First-principles data

* CoMnSi4 (P4/mmm): HSE calculated band gap 0.00 eV
* Cu3La4Ge (Pmm2), +0.8% isotropic strain within the (001) plane: HISS volume 26.4 Å³ per atom
* TiSr2O3F2 (P4/nmm): BLYP calculated band gap 2.25 eV [lab value: band gap = 3.36 eV (powder, 295 K, diffuse reflectance)]
* NiAs-type TiSe, +2% isotropic strain within the (11-20) plane: HISS (remark: doubtful: the reference from which the result counts may be unsound) energy relative to the unstrained cell 6.697 meV/atom
* delafossite AlAgO2 (R-3m), +0.8% isotropic strain within the (10-10) plane: r2SCAN+D4 (remark: without LO-TO splitting) top optical phonon 705 cm⁻¹ [lab value: unstrained AlAgO2 (3-layer polytype, R-3m): highest zone-centre phonon = 711 cm⁻¹ (powder, Raman)]
* SnB2O3H2 (P31m), in the unit cell of SnB2O3F2: HSE calculated smallest direct gap 5.315 eV
* Bi4TeSe5 (Cm): r2SCAN+D3(BJ) lattice constant a 20.04 Å, lattice constant b 4.181 Å, lattice constant c 7.237 Å, density 7.497 g/cm³, mean distance to the nearest neighbour 2.911 Å, β of the conventional cell 96.99 °
* HgZn3S4 (Amm2): GGA-PBEsol highest zone-centre vibration of the computed cell 341.5 cm⁻¹, energy of mixing from ZnS and HgS in the P42/mnm structure 21.92 meV/atom